DFT results

According to TPSS, HfO₂ [Pbca] has a heat of formation of -3.57 eV atom⁻¹. Experimentally, HfO2 (phase not stated) has a formation enthalpy of -1140 kJ/mol (298 K).
According to DFT-PBEsol, SrO₂ [Pnma] ((010)-plane biaxial strain: +0.5%) (remark: doubtful: the k-points may have missed a band edge, or a crossing of bands) has an electron band mass of 1.12 m_0.
At the DFT-PBEsol level, BeZnTe₂ [P4̄m2] ((001)-plane biaxial strain: -0.75%) shows a frequency of the lowest Γ-point optical mode (negative values denote imaginary frequencies) of 72.92 1/cm, an average high-frequency dielectric constant of 8.241 and a n∞ (orientational average) of 2.871.
According to LDA (VWN), cubic YSn₃ has a mean Fermi speed of 7.055 10⁵ m/s.
According to DFT-PBEsol, Hf₅Ti₂N₃ [R3̄m] has a theoretical bandgap energy of 0.00 eV.
According to r2SCAN+SOC, TaO₂ [I4₁/a] has a harmonic average of the effective mass of holes over crystal directions of 2.546 m_0.
At the r2SCAN+rVV10 level, ScGa₂YN₄ [Pmm2] shows a strong optical absorption onset E_onset at 10 μm⁻¹ of 3.406 eV, a 589 nm reflectivity of 21.06 %, a refractive index n (λ = 589 nm) of 2.696, an extinction coefficient k at 589 nm of 0.000, a refractive index n (λ = 193 nm) of 2.057 and an extinction coefficient k at 193 nm of 1.649.
At the DFT (r2SCAN) level, Hf₂Ni₂AlAs [I4̄2d] shows a harmonic average of the effective mass of holes over crystal directions of 0.618 m_0.
According to SevenNet-0 (machine-learned potential), BaAu₃Ni₂ [P6/mmm] has a mean atomic volume of 19.5 Å^3/atom.
At the DFT (r2SCAN) level, tetragonal SrSnO3 [I4/mcm] shows a mean atomic volume of 13.3 Å^3/atom. Experiment gives SrSnO3 (Pnma) a volume of 13.13 Å³/atom (diffraction).
At the DFT-PBEsol level, Mn₂Co₂Al₇ [C2/m] ((001)-plane biaxial strain: -1%) shows an E_strained − E_unstrained of 2.328 meV atom⁻¹ and a mean biaxial stress (tension positive) of -2.878 GPa.
According to r2SCAN+SOC, OsO₃ [P6/mmm] has a D(E) averaged from about 0.2 eV below to about 0.2 eV above EF of 0.465 states/eV per atom and a mean Fermi speed of 5.734 10⁵ m/s.